First-principles data

Cu5Ir [P4/mmm, #123] was studied in DFT (r2SCAN), where its volume per atom equals 12 A^3/atom.
MnP-type PdSi (pressure: 3 GPa) was studied in DFT (r2SCAN), where its volume per atom equals 15 A^3/atom. In experiments on PdSi (Pnma) at ambient pressure, the volume is 14.51 Å³/atom (diffraction).
Within DFT (PBEsol), Ni3AgCuAl3 [Pmm2, #25] is found to have a volume per atom of 13 A^3/atom.
Within GAM, SrNiMnGe2 [I-4m2, #119] (-0.5% (110) biaxial strain) (remark: doubtful) is found to have a volume per atom of 19 A^3/atom.
Within DFT (r2SCAN), FrKNaAuTe2 [P3m1, #156] is found to have a volume per atom of 36 A^3/atom.
In3Ga3P2As4 [P3m1, #156] was studied in DFT (LDA), where its volume per atom equals 24 A^3/atom.
Within DFT (PBEsol), Sn3SeTe2 [P-3m1] (-0.5% uniaxial strain along [0001]) is found to have a volume per atom of 29 A^3/atom.
D0a NbNi3 (uniaxially strained by -1% along [100]) was studied in DFT (r2SCAN), where its volume per atom equals 12 A^3/atom. Experiment gives unstrained NbNi3 (Pmmn) a volume of 12.44 Å³/atom (diffraction).
Tl2O [R-3m, #166] was studied in rev-vdW-DF2, where its volume per atom equals 23 A^3/atom. As measured, it has a volume of 22.51 Å³/atom (diffraction).
NbSe2 [P63mc, #186] was studied in GFN1-xTB (tight binding), where its volume per atom equals 18 A^3/atom. Measurements on NbSe2 (P-6m2) find a volume of 21.56 Å³/atom (diffraction).
Within r2SCAN+rVV10, TiRuAl3 [P3m1, #156] is found to have a volume per atom of 17 A^3/atom.
Within DFT (PBEsol), Cs2TaOBr5 [I4mm, #107] is found to have a volume per atom of 33 A^3/atom.
AsSbSeTe2 [C2] (at 4 GPa) was studied in PET-MAD-S 1.6 (machine-learned potential), where its volume per atom equals 27 A^3/atom.
Within AM05, ZrNiAuSi2 [I-4m2, #119] is found to have a volume per atom of 15 A^3/atom.
Co3Si [P63/mmc, #194] (uniaxially strained by +2% along [0001]) was studied in DFT (PBEsol), where its volume per atom equals 10 A^3/atom.
Within hybrid DFT (HSE06), NbMoN2 [P-6m2, #187] is found to have a volume per atom of 10 A^3/atom.
Ca2ZnO3 [P-3m1, #164] was studied in SevenNet-l3i5 (machine-learned potential), where its volume per atom equals 13 A^3/atom.
Within DFT (PBEsol), NiPtCu3 [Imm2, #44] is found to have a volume per atom of 12 A^3/atom.
InGa3As3P [R3m, #160] was studied in MACE-MPA-0 (machine-learned potential), where its volume per atom equals 24 A^3/atom.
Sr2ScTaO6 [P4/mmm] was studied in SevenNet-0 (machine-learned potential), where its volume per atom equals 14 A^3/atom.
Within DFT (PBEsol), V3GaO8 [Cm] (spins ferromagnetic) is found to have a volume per atom of 11 A^3/atom.
Within DFT (r2SCAN), Zn2SiAs3 [Cm, #8] is found to have a volume per atom of 22 A^3/atom.
Ta2Mn3Au [P63/mmc, #194] was studied in hybrid DFT (HSE06), where its volume per atom equals 14 A^3/atom.
Within DFT (r2SCAN), Pb2Si2CGe3 [Cmm2, #35] is found to have a volume per atom of 23 A^3/atom.
Within DFT (PBEsol), NbTa2Ge2Si4 [Fmm2, #42] is found to have a volume per atom of 15 A^3/atom.
gamma-Cu9In4 was studied in PET-OMAD-S (machine-learned potential), where its volume per atom equals 14 A^3/atom.
Within N12, Sb4Te3 [R-3m, #166] (uniaxially strained by -1.5% along [11-20]) is found to have a volume per atom of 32 A^3/atom.
Within DFT (PBEsol), Zr2ScFe2Cu [I4mm, #107] is found to have a volume per atom of 16 A^3/atom.
Within MACE-MPA-0 (machine-learned potential), Zr2CoNiSb2 [P-4m2, #115] is found to have a volume per atom of 19 A^3/atom.
BaNb2O6 [Pmma, #51] (-0.8% (010) biaxial strain) was studied in PET-MAD-S 1.6+D3(BJ) (machine-learned potential), where its volume per atom equals 14 A^3/atom. In the lab, unstrained BaNb2O6 (P21/c) shows a volume of 13.86 Å³/atom (diffraction).
Within DFT (r2SCAN), CeIrAl4Si2 [P4/mmm, #123] (remark: doubtful) is found to have a volume per atom of 18 A^3/atom.
Within DFT (r2SCAN), Pb2YNbO6 [C2/m] (+2.4% biaxial strain in the (001) plane) is found to have a volume per atom of 15 A^3/atom.